formula; symmetry; case; functional; remark; volume [Å³ per atom]; observed
BaRh2Cu3; P6/mmm; -; r2SCAN; doubtful; 16.7; -
RuAgO4; I-4; -; r2SCAN; doubtful: it relaxed to a cell whose proportions differ from the given one's by over 8%; 16.3; -
Zr2InZn; P4/mmm; -; BLYP; -; 21.2; -
GeSiC₂; R3m, #160; pressurized to 5 GPa; PBEsol; -; 11.3; -
intermetallic MoCu; Pmma, #51; -; HSE06; -; 13.7; -
cadmium zinc telluride (Cd₃ZnTe₄); P3m1, #156; -; PET-OMat-S (machine-learned potential); -; 34.6; -
Ta₂Nb₃CN₄; P3m1, #156; -; PBEsol; -; 10.8; -
indium aluminum phosphide (InAl₂P₃); I4̄m2, #119; pressurized to 6 GPa; r2SCAN; -; 20.7; -
indium chloride (InCl); P6₃/mmc, #194; -; PET-OMat-S (machine-learned potential); -; 41.1; InCl (P213): volume = 29.56 Å³/atom (diffraction)
Zn3CdTe4; Amm2; -; SOGGA11; -; 34.2; -
yttrium platinum silicide (Y₂PtSi); Amm2, #38; -; PBEsol; -; 21.6; -
intermetallic AgCu; P6₃/mmc, #194; -; MS2; -; 16.1; -
zinc cobalt nitride (Zn₃CoN); P4/mmm, #123; uniaxial [001] strain of +1%; PBEsol; -; 12.3; -
Li₂HgSiS₃Se; Cm, #8; -; PBEsol+D3; -; 20.5; -
intermetallic Pt₃Ag₂Cu; P3̄m1, #164; uniaxial [112̄0] strain of -2%; r2SCAN; -; 15.1; -
copper gallium germanide (CuGaGe); P4/nmm, #129; -; PBEsol; -; 16.2; -
cesium zinc iodide (CsZnI₃); Cmc2₁, #36; -; SevenNet-l3i5 (machine-learned potential); -; 51.5; -
AlB₃N₄; P4̄m2, #115; pressurized to 3 GPa; PBEsol; -; 6.8; -
GeSi₄C₅; Cm, #8; -; HSE06; -; 11.2; -
In3GaPSb3; R3m; -; r2SCAN; -; 31.2; -
Cu2ZnSnS4; I-42m; -; vdW-DF3-opt2; -; 19.9; Cu2ZnSnS4 (I-4): volume = 20.02 Å³/atom (293 K, diffraction)
antiperovskite Sr₃PbO; Pm3̄m, #221; -2% isotropic strain within the (110) plane; HSE06; -; 26.7; unstrained Sr3PbO (Pm-3m): volume = 27.32 Å³/atom (diffraction)
Cu₂SiS₂Te; Imm2, #44; pressurized to 4 GPa; LDA; -; 18.3; -
Ti5TaSb2; P-4m2; -; PET-OMat-S (machine-learned potential); -; 17.9; -